{"formula": "ZnMgSiS4", "sg": "Imma, No. 74", "xc": "DFT-r2SCAN", "crystal density [g/cm3]": 3.190, "mean NN distance [Å]": 2.266, "lattice parameter along the a axis [Å]": 7.090, "lattice constant b [Å]": 7.148, "unit-cell parameter c [Å]": 10.11, "average distance from Mg to its 6 nearest neighbors [Å]": 2.544}
{"formula": "Sr2CuO4", "sg": "I4/mmm", "case": "at 8 GPa", "xc": "DFT-r2SCAN", "dilatation ΔV/V [%]": -5.637}
{"formula": "Na2ScInCl6", "sg": "R3", "xc": "DFT-r2SCAN", "remark": "without LO-TO splitting", "highest optical phonon frequency at Γ [cm^-1]": 280}
{"formula": "Hg3CdTe3Se", "sg": "Cm, No. 8", "xc": "DFT-PBEsol", "bulk elastic modulus [GPa]": 44}
{"formula": "SnPb4Se5", "sg": "C2/m, No. 12", "xc": "PET-MAD-S 1.6 (machine-learned potential)", "ΔHf [eV/atom]": -0.63}
{"formula": "HfMg4GeO8", "sg": "F-43m, No. 216", "xc": "DD-r2SCANH", "theoretical band-gap energy [eV]": 6.83}
{"formula": "h-BN", "sg": "P6_3/mmc, No. 194", "case": "biaxially strained by +1.2% in the (0001) plane", "xc": "r2SCAN+rVV10", "strain along the (0001) plane normal [%]": -0.012}
{"formula": "Ca2PtZn", "sg": "Amm2", "xc": "DFT-r2SCAN", "electron-phonon coupling strength λ": 0.261, "electronic MFP λe (T = 300 K) [nm]": 10.48}
{"formula": "CdZn2Ga", "sg": "P4/mmm", "xc": "PET-MAD-S 1.6 (machine-learned potential)", "softest optical mode frequency at q = 0 (negative if unstable) [cm^-1]": 35.17}
{"formula": "TlRbO2", "sg": "R-3m, No. 166", "xc": "DFT-PBEsol", "cell volume per atom [A^3/atom]": 16.7}
{"formula": "ordered Sn0.5Ge0.5C3", "sg": "P3m1, No. 156", "xc": "DFT-r2SCAN", "N(E) within ~0.2 eV of EF [states/eV per atom]": 0.154}
{"formula": "BaB2HfO6", "sg": "R-3", "case": "+1% uniaxial strain along [11-20]", "xc": "DFT-HSE06", "cell volume per atom [A^3/atom]": 13.1, "experimental value": "unstrained BaB2HfO6 (R3c): volume = 13.00 Å³/atom (295 K, diffraction)"}